First-principles data

We ran r2SCAN+rVV10 on LaNd3Ge2S2 (space group I4/mmm) and found that its heat of formation is -1.7 eV/atom.

When ScNi (space group Pnma) is calculated with PBE, the heat of formation is -0.5 eV/atom. Experimentally, ScNi (Pm-3m) has a formation enthalpy of -89.4 kJ/mol, or -0.4633 eV/atom (powder, direct synthesis calorimetry).

We ran r2SCAN+rVV10 on PdRuF6 (space group R-3) and found that its heat of formation is -1.8 eV/atom.

We ran r2SCAN on LuW4B4 (space group Immm) and found that its heat of formation is -0.4 eV/atom.

When CdZn(OH)4 (space group P2_1) (spin-unpolarized) is calculated with r2SCAN+D4, the heat of formation is -1.2 eV/atom.

When TlCaF3 (space group P4/nmm) is calculated with HSE06, the heat of formation is -3.1 eV/atom.

We ran r2SCAN on MnBeB (space group Pnma) and found that its heat of formation is -0.3 eV/atom.

We ran r2SCAN+rVV10 on NaNdSe2 (space group R-3m) and found that its heat of formation is -2.0 eV/atom.

When Ag2WSe4 (space group I-4) is calculated with r2SCAN+rVV10, the heat of formation is -0.2 eV/atom.

When KCdI3 (space group Pnma) is calculated with r2SCAN, the heat of formation is -1.1 eV/atom.

When Zr4CoNi5Sn4 (space group P-42m) is calculated with PBEsol, the heat of formation is -0.6 eV/atom.

When BaPt4Se6 (space group C2/m) (no spin) is calculated with r2SCAN, the heat of formation is -0.8 eV/atom.